Calculations on KCuWS4 (I-4) with HSE06 yield a computed smallest direct gap of 2.91 eV.

Calculations on Rh$_{4}$BeAl$_{3}$ intermetallic (I4/mmm) with r²SCAN yield a computed band-gap energy of 0.00 eV.

With HSE06, we obtain for SrAlBO$_{4}$ (Cc) a computed smallest direct gap of 6.15 eV and a mass density of 3.83 g cm⁻³.

With r²SCAN, we obtain for NbC (P-6m2) an average volume per atom of 11.7 Å3/atom. As measured, NbC (Fm-3m) has a volume of 11.16 Å³/atom (diffraction).